Li(C2H3N)(BF4) (P21/c): calculated and measured properties

Volume. Calculations give 11.54 Å³/atom with DFT-r2SCAN and 10.78 Å³/atom with r2SCAN+rVV10. Measurements give 11.87 Å³/atom (110 K, diffraction).